First-principles data

Formula  Space group  System  Method  Remark  Result  experiment
substitution of HO₂⁻ for H₂O in aqueous [Ga(H₂O)₆]³⁺ to form [Ga(HO₂)(H₂O)₅]²⁺  -  ligand, in any protonation state: peroxide  PBE0-D3(BJ)/SMD//B3LYP-D4 with no outer waters  the same calculation in ωB97M-V/SMD missed its lab check; the method's mean absolute error on like measurements is 8.8 log units  log10 of the binding constant at 25 °C 21.0  -
the aqueous cleavage of the Si-O bond of Si(OH)3-OSiH3 (a cluster model of SiO2) by HF2⁻ with NH4⁺  -  3 further explicit waters, etchant at 1 mol/L, its parts already together, associative path  ωB97M-V/C-PCM//B3LYP-D4  this method missed its lab check  Gibbs energy barrier at 25 °C (largest rise from the reactants or any minimum reached first) 52.1 kJ/mol; log10 of the Eyring rate per bond in s⁻¹ (25 °C, 1 mol/L of preassociated etchant) 3.7  -
bare W(110)  -  reaction Hf(OtBu)4 → Hf(OtBu)3* + OtBu* (Hf(OtBu)4 = tetrakis(tert-butoxo)hafnium) at a full inhibitor layer of butanethiol (bound by BuSH → C4H9* + S* + ½ H2; 2.7 per nm²), 1.48 nm² cell, gas at 10 Pa  transition-state theory on rev-vdW-DF2//r²SCAN+rVV10  not checked against measurements; the inhibitors move aside, over an unknown barrier; with estimated vibrations  log10 of the rate constant of the reaction from the adsorbed state in s⁻¹ (250 °C) -22.2  -
amorphous HfO2 with 6.7 OH per nm²  -  reaction HfCl4 → HfCl3* + Cl* at a full inhibitor layer of iodoethane (bound by EtI → C2H5* + I*; 1.7 per nm²), less one molecule per cell,, 1.19 nm² cell, gas at 10 Pa  transition-state theory on ωB97M-V//r²SCAN+rVV10  not checked against measurements; one patch of a glass that a learned potential made; with estimated vibrations  log10 of the rate constant of the reaction from the adsorbed state in s⁻¹ (250 °C) -1.9  -
substitutional fluorine impurity (F_O) in low-density (4.75 g cm⁻³) amorphous InGaZnO₄  -  O site, d(O–Ga) = 1.84, 2.02 Å, d(O–In) = 2.25 Å and d(O–Zn) = 2.35 Å in the defect-free cell  HSE06 (relaxed in HSE06)  a learned potential made the glass; not checked against measurements; one site in one model  reaction energy of filling the O vacancy (negative if favourable) (from ½F2, charge 0 when empty and +1 when filled, Fermi level at the conduction band minimum) -4.63 eV  -
Co(0001) (clean surface)  -  S atom (in CH3S; bonded to C, and to 3 Co of the surface) of reacted MeSH (split into CH3S (on Co) and H (on Co)), θ = 1.19 nm⁻²  r²SCAN ΔSCF on r²SCAN+rVV10 geometries  not checked against measurements; other products may be lower  core-level S 2p3/2 binding-energy shift (relative to S bonded to H and C in gaseous MeSH, after adding the adsorbate-free surface's work function) -2.13 eV; initial-state part of the S 2p3/2 shift (relative to S bonded to H and C in gaseous MeSH, after adding the adsorbate-free surface's work function) 1.86 eV; final-state (screening) part of the S 2p3/2 shift (relative to S bonded to H and C in gaseous MeSH, after adding the adsorbate-free surface's work function) -3.99 eV  -
tetragonal Ru₂SrP₂  No. 139  -  r2SCAN  -  lattice constant a 4.031 Å; lattice constant c 11.334 Å  a = 4.033, c = 11.135 Å (diffraction)
RuAl(110) (clean surface)  -  surface Ru atom (bonded to 6 Al and 4 Ru, and to C and Al of the adsorbate; 0.2 Å above the adsorbate-free surface's top heavy atom) beside intact adsorbed AlMe2(OiPr), θ = 1.00 nm⁻²  r²SCAN ΔSCF on r²SCAN+rVV10 geometries  its lab check passed, but had no case like this; its calibration, in a metal, may not carry over; at best metastable, as a reacted form is lower  core-level Ru 3d5/2 binding energy (from the Fermi level, calibrated to one measured line) 278.86 eV  -
a single Cu adatom on one layer of pseudomorphic Cu on Ta(110)  -  -  r²SCAN+rVV10  the adatom is metastable, as it's lower once it enters or rearranges the surface; the adatom is partly embedded, or the surface buckles under it; the added element's arrangement is assumed  distance to the nearest Cu atom (at its lowest site) 2.35 Å; height above the clean surface's outermost atom (at its lowest site) 0.34 Å; Bader charge (at its lowest site) -0.26 e; magnitude of its Hirshfeld spin moment (at its lowest site) 0.00 μB  -
the gas-phase dissociative electron attachment e⁻ + Zn(GeH3)Cl → ZnCl + GeH3⁻  -  -  r²SCAN-D4//ωB97X-D3(BJ)  not checked against measurements  thermochemical threshold energy at 0 K 1.30 eV  -
hexagonal Cd₂Lu  No. 191  -  LAK  not checked against measurements; the lattice has imaginary phonons at 295 K in one or more functionals  Fermi surface area summed over both spins 28.8 Å⁻²; mean Fermi velocity 8.08 ×10⁵ m/s; density of states at the Fermi level 0.583 states/(eV atom)  -
orthorhombic dinickel silicide(1 1 1) surface  No. 62  outer planes as cut: Si/Si/Ni/Ni at depths of 0.0/0.2/0.8/0.9 Å, axes: 5.0 × 3.7 × 7.0 Å  rev-vdW-DF2  not checked against measurements  work function 5.0 eV  Ni2Si (Pnma): work function = 4.9 eV
isolated neutral Rb–I atom pair  -  lowest state found, E(AB) − E(A) − E(B)  scalar-relativistic r²SCAN  not checked against measurements  interaction energy (0.7 Å apart) 991.5 eV; interaction energy (0.8 Å apart) 604.0 eV; interaction energy (0.9 Å apart) 383.6 eV; interaction energy (1 Å apart) 255.1 eV; interaction energy (1.1 Å apart) 175.5 eV; interaction energy (1.2 Å apart) 123.0 eV  -
glassy HfF₄  -  ligand transfer F* + SiCl2(CH3)2 → Cl* + SiFCl(CH3)2, which hands Cl to a top Hf atom (originally bonded to 6 F), A = 1.39 nm² per surface cell  transition-state theory on rev-vdW-DF2//r²SCAN+rVV10  r2SCAN+rVV10 missed its lab check on barriers; one site of one small amorphous model  log10 of the rate of crossing the barrier in s⁻¹ (from the gas at 1 Torr, per free site, 150 °C) -1.2; log10 of the rate of crossing the barrier in s⁻¹ (from the gas at 1 Torr, per free site, 250 °C) -1.1; log10 of the rate of crossing the barrier in s⁻¹ (from the gas at 1 Torr, per free site, 350 °C) -0.9; log10 of the rate constant of crossing the barrier in s⁻¹ (from the adsorbed state, 150 °C) 4.4; log10 of the rate constant of crossing the barrier in s⁻¹ (from the adsorbed state, 250 °C) 5.9; log10 of the rate constant of crossing the barrier in s⁻¹ (from the adsorbed state, 350 °C) 6.9  -
tetragonal (P42/nmc) HfO2 with La on 12.5% of the cation sites and W on 6.25% of the cation sites  -  stress-free, one quasi-random Hf26La4W2O64 cell  r²SCAN+rVV10  the tetragonal cell is distorted, and is tetragonal only on average  mean Bader charge of La 2.16 e; mean Bader charge of Hf 2.73 e; mean Bader charge of W 3.12 e; mean Bader charge of O -1.34 e  -
a-InGaZnO (In:Ga:Zn = 2:1:1)  -  Zn atom (neighbours O at 1.87, 1.93, 2.07 and 2.10 Å; nearest metal In at 3.02 Å), pristine structure from quench run 5  HSE06 ΔSCF on r²SCAN geometries  not checked against measurements; a learned potential made the glass  core-level Zn 2p binding-energy shift (relative to its element's mean in the defect-free film) 0.05 eV  -
hydrogenated silicon-rich silicon nitride (SRN, a-SiN:H, H atomic fraction 13%) represented by Si₅₂N₅₆H₁₆  -  reaction Si-N + HF → Si-F + H-N of one molecule with one Si-N bond, one site selected as typical, initial bond length 1.71 Å, attacked Si linked to 1 H and 3 N, leaving-group N to 3 Si at 115° and 118° to the bond being broken  PBE0-D3(BJ) on r²SCAN+rVV10 geometries  the glass is a bond-switching model; the attacked bond doesn't fully break  calculated gap of the cell at Γ (at the transition state) 4.07 eV; calculated gap of the cell at Γ (in the product) 4.07 eV  -
single Pb adatom on monolayer MoS₂  -  -  transition-state theory on r²SCAN+rVV10  this method missed its lab check on barriers; the prefactor is assumed, and may be tenfold off  rate per path of hopping in the easiest direction (25 °C) 1.2e+10 s⁻¹; rate per path of hopping in the easiest direction (100 °C) 5.4e+10 s⁻¹; rate per path of hopping in the easiest direction (250 °C) 3.1e+11 s⁻¹  -
rutile TiO₂ with 1 Ti replaced by Hf in a supercell of 8 formula units  -  monodomain Cm phase, (110) film epitaxially constrained to the IrO₂ lattice, ideal rutile frame with a ≤ b, fixed strain, T = 0 K  LDA  the same calculation in r2SCAN+rVV10 missed its lab check; functionals give different space groups; for one orientation of the dopants; the cell is polar, so this may be a frozen ferroelectric's response; undoped rutile TiO2 comes out much too soft  mean static permittivity 225; static permittivity normal to the film 203; static permittivity along a 264; static permittivity along b 264; static permittivity along c 147  -
H-saturated Si(001)-(2×1) surface  -  reaction SnCl2(g) + H* → SnHCl2* (insertion in a surface bond) at a surface Ge atom next to Ge, lateral cell size 2.36 nm²  transition-state theory on rev-vdW-DF2//r²SCAN+rVV10  not checked against measurements  log10 of the rate constant of crossing the barrier in s⁻¹ (from the adsorbed state, 800 °C) 6.7; log10 of the rate constant of crossing the barrier in s⁻¹ (from the adsorbed state, 1000 °C) 7.7  -
the reaction CHCC* → CHC* + C* on Mo(111)  -  -  optB88-vdW//rev-vdW-DF2  not checked against measurements  reaction energy (each species adsorbed separately) -0.15 eV  -
neutral aqueous hydrolysis of Ge(SiH₃)₂F–SiH₃ (a cluster mimicking SiGe) at the Ge–Si bond  -  pure water, 3 explicit water molecules added, via the associative pathway  PBE0-D3(BJ)/SMD//B3LYP-D4  this method missed its lab check; no saddle was found, so a constrained structure stands in for it  Gibbs energy of the first transition state relative to the separated reactants (Ge-O forms, 25 °C) 36.3 kJ/mol  -
(0001) surface of ruthenium with every fcc hollow occupied by one hydrogen atom  -  F atom (in CHF; bonded to C) of reacted CF (turned into CHF (with H from the slab, on Ru)), θ = 0.99 nm⁻²  PBEsol ΔSCF on r²SCAN+rVV10 geometries  not checked against measurements; other products may be lower  core-level F 1s binding-energy shift (relative to F bonded to H in gaseous HF, after adding the adsorbate-free surface's work function) -4.21 eV  -
θ-TaN  P-6m2  averaged over orientations, single crystal with fully diffuse surfaces  RPBE + a Boltzmann size-effect model  not checked against measurements; its bulk resistivity comes from a calculation that missed its lab check  thin-film resistivity at 295 K (5 nm thick) 208 μΩ cm; thin-film resistivity at 295 K (10 nm thick) 133 μΩ cm; thin-film resistivity at 295 K (20 nm thick) 89.4 μΩ cm; thin-film resistivity at 295 K (50 nm thick) 58.6 μΩ cm  -
Si(OH)₂F-OSiH₃ + HF₂⁻ + NH₄⁺ reaction (aqueous, Si-O cleavage, SiO₂ cluster model)  -  associative route in 1 M pre-associated etchant with 3 extra explicit solvent waters  PBE0-D3(BJ)/SMD//B3LYP-D4  this method missed its lab check; the change with temperature is unreliable  log10 of the Eyring rate per bond in s⁻¹ (80 °C, 1 mol/L of preassociated etchant) 4.7  -
dissociation of gaseous SiFI⁺ into SiI and F⁺  -  -  ωB97M-V//ωB97X-D3(BJ)  not checked against measurements  dissociation energy at 0 K 14.18 eV  -
trigonal ditantalum nitride  No. 162  Mo hopping between interstitial positions  HSE06 on r²SCAN geometries  not checked against measurements; a lower, disordered structure isn't counted; a hybrid on so coarse a k-mesh is unreliable in a metal  migration barrier (within the (001) plane) 1.01 eV  -
a shorted capacitor of polar (Pca21) Hf0.5Zr0.5O2 (001) between Cu(111) electrodes  -  8 cation planes thick, ordered alloy, fcc Cu strained to fit the film, abrupt single-domain model, polarization counted from cubic fluorite, at the interface that the polarization points away from  r²SCAN+rVV10  not checked against measurements  areal density of contacts from the film's O to the electrode's Cu 17.7 per nm²; shortest length of contacts from the film's O to the electrode's Cu 1.96 Å; mean length of contacts from the film's O to the electrode's Cu 2.08 Å; areal density of contacts from the film's Zr to the electrode's Cu 13.9 per nm²; shortest length of contacts from the film's Zr to the electrode's Cu 2.94 Å; mean length of contacts from the film's Zr to the electrode's Cu 3.35 Å  -
initially bare Cu(100), after adsorbing 7.9 I per nm²  -  1.01 nm² cell  r²SCAN+rVV10  a rebuilt layer, which a real surface needn't reach  mean Bader charge before the modification (lifted surface Cu bonded to 3 I of the added atoms) -0.02 e; mean Bader charge after the modification (lifted surface Cu bonded to 3 I of the added atoms) 0.27 e; mean length of the intact back bonds to Cu before the modification (lifted surface Cu bonded to 3 I of the added atoms) 2.517 Å; mean length of the intact back bonds to Cu after the modification (lifted surface Cu bonded to 3 I of the added atoms) 2.501 Å  -
two H at a single O vacancy site in amorphous In Zn oxide with In and Zn in the atomic ratio 1:3  -  Fermi level at E_c, μ referenced to ½E[O₂] and ½E[H₂]  r2SCAN  a learned potential made the glass; not checked against measurements  standard deviation over sites of the formation energy (charge +2) 0.42 eV; standard deviation over sites of the formation energy (charge 0) 0.29 eV  -
AlH2(CH3) adsorbed on Al/Ir-terminated IrAl(110)  -  -  RPBE//rev-vdW-DF2  the same calculation in rev-vdW-DF2 missed its lab check; a bond is so stretched that an adsorbate may be little more than its pieces  adsorption energy (negative if bound) -3.29 eV; formation energy (against Al(s), CH4(g) and H2(g)) -1.74 eV  -
H⁻ production by DEA to gas-phase WHF₄ with WF₄ as the neutral fragment  -  -  B2GP-PLYP-D3(BJ)//ωB97X-D3(BJ)  not checked against measurements  thermochemical threshold energy at 0 K 1.75 eV  -